Calculations on CaAuSb in P6₃mc, no. 186 (uniaxial strain ε = -2.4% along [11̄00]) with HSE yield a volume per atom of 25.0 Å³/atom. Experimentally, unstrained CaAuSb (P63/mmc) has a volume of 23.85 Å³/atom (diffraction). With GGA-PBEsol, we obtain for Hf₂Pt₂GeSn in R3m, no. 160 a volume per atom of 20.0 Å³/atom. Calculations on BeSnPAs in I2₁2₁2₁, no. 24 with PET-OMat-S (machine-learned potential) yield a volume per atom of 21.4 Å³/atom. Calculations on KNa₂Au₃SbP in R3m, no. 160 ((0001) plane strained biaxially by -1.6%) with r²SCAN+rVV10 yield a volume per atom of 23.9 Å³/atom. With PET-OMat-S (machine-learned potential), we obtain for BiSbIn₂O₆ in Pmn2₁, no. 31 a volume per atom of 14.0 Å³/atom. With BEEF-vdW, we obtain for MgCdGe₂P₄ in I4̄, no. 82 a volume per atom of 23.0 Å³/atom. With HSE, we obtain for TiMoGe₂ in Imm2, no. 44 a volume per atom of 15.1 Å³/atom. With r²SCAN+rVV10, we obtain for AuPt3 in Pmmm a volume per atom of 15.6 Å³/atom. Calculations on ordered Mg₀.₄Cd₀.₆Te in I4̄m2, no. 119 (uniaxial strain ε = +2.4% along [100]) with r²SCAN yield a volume per atom of 34.9 Å³/atom. With PET-MAD-S 1.6 (machine-learned potential), we obtain for Si in Ia-3 a volume per atom of 18.4 Å³/atom. Measurements on Si (Ia-3) find a volume of 18.26 Å³/atom (diffraction). With GGA-PBEsol, we obtain for Mn₂As in P4/nmm, no. 129 a volume per atom of 13.1 Å³/atom. Experiment gives it a volume of 14.86 Å³/atom (diffraction). Calculations on CaZnAl in C2/m, no. 12 with N12 yield a volume per atom of 20.8 Å³/atom. Calculations on TaNbW₂BC in P1, no. 1 with SG4 yield a volume per atom of 13.2 Å³/atom. Calculations on Ti₃Ag₂Ga in P4/mmm, no. 123 with PET-OMAD-S (machine-learned potential) yield a volume per atom of 15.8 Å³/atom. With r²SCAN+SOC, we obtain for CdCuOS in P4/nmm, no. 129 ((100) plane strained biaxially by +1.5%) a volume per atom of 16.5 Å³/atom. Calculations on Sc₂ZnSiO₆ in R3, no. 146 with rigid-ion Morse (force field) yield a volume per atom of 10.4 Å³/atom. Calculations on CsCl-type RuSi in Pm3̄m, no. 221 with PET-OMat-S (machine-learned potential) yield a volume per atom of 12.7 Å³/atom. Calculations on Cd₂Hg₂ZnSe₅ in Cm, no. 8 ((001) plane strained biaxially by -1.5%) with DFT-LDA yield a volume per atom of 26.4 Å³/atom. Calculations on Rb₂NaRhF₆ in Fm3̄m, no. 225 with HSE yield a volume per atom of 15.6 Å³/atom. In the lab, it shows a volume of 15.31 Å³/atom (diffraction). With r²SCAN, we obtain for Ba₄Si₃O₁₀ in I4/mmm, no. 139 a volume per atom of 12.1 Å³/atom. Calculations on PtPO₂F₆ in Cmmm, no. 65 with r²SCAN+D3(BJ) yield a volume per atom of 12.7 Å³/atom. With GGA-PBEsol, we obtain for ordered Mg₀.₇₅Cd₀.₂₅O in Cmmm, no. 65 (15 GPa) a volume per atom of 9.6 Å³/atom. With MS1, we obtain for TiV2Cu in F-43m a volume per atom of 13.6 Å³/atom. Calculations on LaSc₂In₃ in P4/mmm, no. 123 with GGA-PBEsol yield a volume per atom of 24.1 Å³/atom. With GGA-PBEsol, we obtain for ordered MoGe₀.₅Si₁.₅ in Cm, no. 8 a volume per atom of 13.7 Å³/atom. Calculations on RuC₄O₄ in Ibam, no. 72 with rVV10 yield a volume per atom of 15.5 Å³/atom. In experiments on RuC4O4 (P21/c), the volume is 15.85 Å³/atom (293 K, diffraction). With r²SCAN, we obtain for CsBeBrCl₂ in Cc, no. 9 (uniaxial strain ε = -1.2% along [100]) a volume per atom of 31.1 Å³/atom. With GGA-PBEsol, we obtain for PtNi₄ in I4/m, no. 87 (uniaxial strain ε = -1.5% along [110]) a volume per atom of 11.4 Å³/atom. Calculations on anti-Ruddlesden-Popper Sr4Sb2O in I4/mmm with GGA-PBEsol yield a volume per atom of 29.6 Å³/atom. Calculations on Ta₂RhAu in P4/mmm, no. 123 with PET-OMat-S (machine-learned potential) yield a volume per atom of 16.6 Å³/atom. With r²SCAN+D3(BJ), we obtain for PtS₂Cl₆ in P1̄, no. 2 (4 GPa) a volume per atom of 21.4 Å³/atom. With PET-MAD-S 1.6 (machine-learned potential), we obtain for CuBiOTe in P4/nmm, no. 129 (uniaxial strain ε = +1.5% along [100]) a volume per atom of 19.7 Å³/atom.